DFT results

PET-OMAD-S+D3(BJ) (machine-learned potential) gives defect chalcopyrite cadmium aluminum selenide (I$\bar{4}$, #82) a volume of 24 Å³ per atom. When it is measured, the volume is 25.20 Å³/atom (diffraction).
PBEsol+D3 predicts that an AuGa$_{2}$(111) slab (Fm$\bar{3}$m, #225) (7.0 Å film) (remark: doubtful: it includes the strain energy of another functional's geometry) has a surface energy of 1.1 J/m².
PBE+D3 predicts that a neutral Se vacancy (next to 3 Ga) in GaInSSe (P3m1, #156) (32-atom cell, from the pure elements) (remark: doubtful: it includes the strain energy of another functional's geometry) has a defect formation energy of 2.9 eV.
MACE-MPA-0 (machine-learned potential) predicts that CoNiB (Ima2) has a lowest optical phonon at the zone centre (negative if imaginary) of 137.1 cm⁻¹.
DFT-PBE predicts that a N$_{2}$ScY(110) slab (P4/mmm, #123) (9.5 Å film) has an electron affinity of 3.0 eV.
DFT-PBE gives an OSSr$_{2}$(11$\bar{2}$0) slab (R$\bar{3}$m, #166) (3.9 Å film) a calculated band gap of 2.8 eV.
HSE06@PBE predicts that the (0001) surface of alpha-Ga2O3 (R-3c) (9.0 Å film) has a calculated smallest direct gap of 4.638 eV. In experiments on bulk Ga2O3 (corundum, R-3c), the smallest direct gap is 5.32 eV.
r²SCAN+D3(BJ)-ATM predicts that tetragonal hafnium dioxide has a volume of 11 Å³ per atom. Measurements on HfO2 (P21/c) find a volume of 11.53 Å³/atom (diffraction).
DFT-r2SCAN predicts that the (010) surface of AgTlTe (Pnma) (9.7 Å film) has a mean distance to the nearest neighbour of 2.895 Å, a distance between the film's outermost nuclei of 7.598 Å and a shortest distance between two atoms of 2.713 Å.
DFT (LDA) predicts that a GaN$_{2}$Sc(11$\bar{2}$0) slab (R$\bar{3}$m, #166) (4.6 Å film) has an ionization potential of 4.1 eV.
DFT-r2SCAN predicts that As substituting for Te (site 6 of 6) in Mg3Cd5Se2Te6 (Cm) (1 in 18) (remark: doubtful) has a net spin moment of the cell of 0.234 μB and a largest spin moment on one atom of 0.046 μB.
DFT-PBEsol predicts that CsCl-type BeCo has a density of states within about 0.4 eV of the Fermi level of 0.883 states/eV per atom, a spin polarisation near the Fermi level of -41.72 %, a largest spin moment on one atom of 0.404 μB, a Drude plasma energy (mean over directions) of 7.183 eV and a resistivity times mean free path, ρλ (mean over directions) of 4.726 10⁻¹⁶ Ω m².
PET-OMAD-S (machine-learned potential) gives a CaCdPb(10$\bar{1}$0) slab (P$\bar{6}$2m, #189) (20.0 Å film) a surface energy of 0.7 J/m².
PBE+D3(BJ) predicts that a neutral W vacancy (site 3 of 4) in Se$_{7}$TeW$_{4}$ (P3m1, #156) (36-atom cell, from the pure elements) has a defect formation energy of 4.9 eV.
DFT-PBEsol predicts that CoSiTi (P$\bar{6}$2m, #189) has a density of states within about 0.4 eV of the Fermi level of 0.732 states/eV per atom.
PET-MAD-S 1.6 (machine-learned potential) gives a 2D form of NbS$_{8}$Sb$_{2}$Ta a highest zone-centre vibration of the computed cell of 345.4 cm⁻¹.